With PBEsol, we obtain for Ti$_{3}$SnC$_{2}$Se$_{2}$ (P3m1, no. 156) (under 2 GPa pressure) a volume of 15 Å³ per atom. Calculations on the yttrium palladium silicide YPdSi (P6$_{3}$/mmc, no. 194) with LDA yield a density of states within about 0.2 eV of the Fermi level of 0.599 states/eV per atom. Calculations on ScGaBr6 (Fm-3m) with PBEsol yield an electron effective mass of 0.20 electron masses. With OFR2, we obtain for antiperovskite SnCa$_{3}$O (Pm$\bar{3}$m, no. 221) (-0.75% isotropic strain within the (110) plane) an energy relative to the unstrained cell of 1.595 meV/atom and a mean in-plane stress, positive in tension of -1.154 GPa. With vdW-DF2, we obtain for the mercury zinc telluride Hg$_{3}$Zn$_{2}$Te$_{5}$ (Cm, no. 8) a calculated band gap of 0.0 eV. With r2SCAN, we obtain for the manganese tungsten nitride MnWN$_{2}$ (P6$_{3}$/mmc, no. 194) (remark: doubtful) a formation energy of -0.6 eV per atom. With PBEsol, we obtain for UGa intermetallic (Cmmm, no. 65) (optimized from a Cmmm geometry) (remark: doubtful) a volume of 19 Å³ per atom. As measured, UGa (Cmcm) has a volume of 21.03 Å³/atom (diffraction). Calculations on the lanthanum scandium antimonide La$_{3}$ScSb$_{5}$ (P6$_{3}$/mcm, no. 193) with PBEsol (remark: doubtful: the k-mesh, or the interpolation on it, may be too coarse) yield a density of states within about 0.4 eV of the Fermi level of 0.386 states/eV per atom. Calculations on Sn$_{3}$S$_{2}$Te$_{4}$ (P3m1, no. 156) with rev-vdW-DF2 yield a volume of 28 Å³ per atom. Calculations on TeSO4 (C2/c) with r²SCAN+D3(BJ) (remark: doubtful) yield an electron effective mass of 1.85 electron masses. Calculations on NaAg2AlCl6 (R3) (+0.8% biaxial strain in the (10-10) plane) with r2SCAN yield a lattice constant c of 17.47 Å, a density of 3.549 g/cm³, a mean distance to the nearest neighbour of 2.429 Å, a shortest distance from Ag to its first shell of neighbours of 2.604 Å, a longest distance from Ag to its first shell of neighbours of 3.025 Å and a strain normal to the (10-10) plane of -0.797 %. With SevenNet-0 (machine-learned potential), we obtain for Ni5Ag3 (Cmmm) a volume of 13 Å³ per atom. Calculations on HfTiNbPb intermetallic (P4mm, no. 99) with PET-MAD-S 1.6 (machine-learned potential) yield a formation energy of -0.1 eV per atom. Calculations on the gallium aluminum nitride Ga$_{3}$AlN$_{4}$ (P3m1, no. 156) with PBEsol yield a hole mass (harmonic mean over directions) of 0.625 m_e. With PBEsol, we obtain for zinc oxide (ZnO) (P3m1, no. 156) (remark: doubtful: two programs disagree under PBEsol) a median energy of the optical transitions of 5.696 eV. Calculations on CdMg7S6Se2 (P3m1) (+1% biaxial strain in the (0001) plane) with HSE06 yield a lattice constant a of 4.113 Å, a lattice constant c of 26.38 Å, a density of 2.719 g/cm³, a mean distance to the nearest neighbour of 2.474 Å, a shortest distance from Cd to its first shell of neighbours of 2.537 Å and a longest distance from Cd to its first shell of neighbours of 2.556 Å. With PBEsol, we obtain for V2Al (Cmcm) a transverse speed of sound in a polycrystal of 3.520 km/s and an elastic Debye temperature of 492.1 K. Calculations on 9R-barium metasilicate (-1.5% isotropic strain within the (0001) plane) with PBEsol (remark: doubtful: two programs disagree under PBEsol) yield an energy relative to the unstrained cell of 6.643 meV/atom. Calculations on Cd2BiPO6 (Cmc21) with PBEsol (remark: doubtful) yield a hole mass (harmonic mean over directions) of 2.691 m_e. With r2SCAN, we obtain for NbRhCu$_{2}$Ni$_{2}$ intermetallic (Imm2, no. 44) a density of states within about 0.2 eV of the Fermi level of 0.664 states/eV per atom, a shear modulus (Hill average) of 101.5 GPa, a Young's modulus (Hill average) of 264.8 GPa, a Poisson's ratio (Hill average) of 0.304, a longitudinal speed of sound in a polycrystal of 6.037 km/s and a transverse speed of sound in a polycrystal of 3.201 km/s. With r2SCAN, we obtain for A15 V3Ge (Pm-3n) a lowest optical phonon at the zone centre (negative if imaginary) of 144.6 cm⁻¹. With PBEsol, we obtain for In$_{2}$Au$_{2}$Te$_{3}$S (C2, no. 5) a mean distance from the Au site to its first shell of neighbours of 2.387 Å. With MACE-MPA-0 (machine-learned potential), we obtain for the vanadium palladium germanide VPd$_{7}$Ge$_{2}$ (I4/mmm, no. 139) a lowest optical phonon at the zone centre (negative if imaginary) of 73.10 cm⁻¹. Calculations on the sodium molybdenum indium fluoride NaMoIn$_{2}$F$_{6}$ (Fm$\bar{3}$m, no. 225) with sX-LDA yield a largest spin moment on one atom of 2.678 μB.